DFT results

ZnPt7(SO4)8 (P-1), (120) surface by r²SCAN (remark: may be polar) → surface energy 0.60 J/m2
In$_{2}$SbP (I$\bar{4}$2d) by r²SCAN → density ρ 5.28 g/cm3, E$_{hull}$ (compound itself excluded from the hull) 26 meV/atom, cohesive energy 2.97 eV per atom
lanthanum stannate (P2$_{1}$/m) by HSE06 → calculated minimum vertical gap between the valence and conduction bands 4.12 eV [lab value: La2Sn2O7 (cubic, Fd-3m): optical gap 3.93 eV (hydrothermal powder, 13 nm crystallites, from absorption edge, UV-vis diffuse reflectance)]
Y$_{4}$Ge$_{5}$Si$_{2}$ (P2/m) by r²SCAN → bulk modulus B$_{0}$ 83 GPa
CsCdAuS2 (Cmme) by r²SCAN → magnetic moment 0.00 μB per atom
molybdenum(IV) sulfide (P6$_{3}$/mmc), Nb incorporated on the Mo sublattice by the study of a defect (r²SCAN+rVV10, against HSE06's band edges) → ΔE$_{f}$ of the defect at midgap under optimal growth conditions for its formation -0.33 eV
LaMo$_{5}$O$_{8}$ (P2$_{1}$/c) by HSE06 → volume per atom 11.4 A^3/atom
eta-Hf3N2 (R-3m), dilute Mo solute by r²SCAN → ΔH$_{sol}$(Mo) 1.22 eV, molybdenum solution energy E$_{sol}$ at saturation 1.37 eV, volume change per Mo solute atom -5.1 Å³
AgCuZnGeTe4 (I-4), neutral Zn vacancy by r²SCAN+rVV10 → change in net spin moment caused by a single vacancy 0.00 Bohr magnetons
Ag$_{24}$CuP$_{23}$S$_{24}$ (Cm) by r²SCAN → calculated band gap 0.00 eV
LuSc$_{2}$ (Cmcm) by r²SCAN+rVV10 → modulus of rigidity 37 GPa, Young's modulus (Y) 91 GPa
silver potassium carbonate (Ibca) by r²SCAN → volume per atom 14.3 A^3/atom [lab value: volume 14.58 Å³/atom (293 K, diffraction)]
Y2Zn5Si (P21/m), (111) surface by r²SCAN+rVV10 → work function 3.96 eV
Ta5Nb5W2 (C2/m) by r²SCAN → bulk modulus B$_{0}$ 207 GPa
tetragonal TlInTe2 (I4/mcm), (110) surface by band alignment in G0W0 (on r²SCAN's bands) (remark: about 1.0 eV more on a face of like energy) → E$_{vac}$ − E$_{VBM}$ (G0W0, lowest-energy surface) 5.02 eV, G0W0 electron affinity 3.84 eV
CsIr$_{2}$O$_{6}$ (Fd$\bar{3}$m) by PBEsol → formation energy per atom -1.01 eV per atom
Zr$_{3}$Co (Cmcm) by r²SCAN → volume per atom 19.9 A^3/atom [lab value: volume 19.83 Å³/atom (diffraction)]
CaCdPb (P$\bar{6}$2m) by r²SCAN → density ρ 7.18 g/cm3, E$_{hull}$ (compound itself excluded from the hull) 8 meV/atom, cohesive energy 2.50 eV per atom, N(E$_{F}$) 0.18 per eV per atom
SrCdO₂ (Pnma), carriers: electrons by HSE06 with spin-orbit coupling where it matters, over all directions → effective mass of electrons 0.32 mₑ
Mg8Hg3ReS12 (P1), (010) surface, another cut by r²SCAN → surface energy 0.53 J/m2
Cs$_{2}$Ag$_{2}$ZrTe$_{4}$ (C222) by a fit to the RPA's screening (on r²SCAN's bands) → inverse screening radius 1.17 Å⁻¹
FeGa$_{2}$O$_{4}$ (110) surface (Imma) by r²SCAN → surface energy 0.94 J/m2
TmNb2Fe9 (R-3m) by r²SCAN (remark: 4f moments left out) → magnetic moment 1.52 μB per atom
Zr$_{12}$Zn$_{12}$O (F$\bar{4}$3m), no spin by r²SCAN → density ρ 7.25 g/cm3, cohesive energy 4.08 eV per atom, N(E$_{F}$) 0.774 per eV per atom
SrHf$_{7}$O$_{15}$ (P$\bar{1}$) by r²SCAN → clamped-ion permittivity ε$_{∞}$ computed with the r2SCAN functional 4.43
Y2Cu5Al5 (Pmmm) by r²SCAN → formation energy per atom -0.48 eV per atom
Ba$_{6}$MgHf(BO$_{3}$)$_{6}$ (R$\bar{3}$) by HSE06 → calculated minimum vertical gap between the valence and conduction bands 6.40 eV
brookite titania (Pbca) by r²SCANh → calculated band gap 3.60 eV [lab value: band gap 3.0 eV (brookite)]
AgCuZnSnTe$_{4}$ (121) surface (I$\bar{4}$) by r²SCAN → surface energy 0.35 J/m2
Ho5BeS4 (I4/m) by r²SCAN+rVV10 → modulus of rigidity 61 GPa, Young's modulus (Y) 151 GPa
Sc$_{3}$BO$_{6}$ (021) surface (Cmc2$_{1}$) by r²SCAN → surface energy 1.07 J/m2
Mg$_{2}$GeSe$_{4}$ (I$\bar{4}$2m) by r²SCAN+rVV10 → density ρ 3.83 g/cm3, E$_{hull}$ (compound itself excluded from the hull) 56 meV/atom, cohesive energy 3.57 eV per atom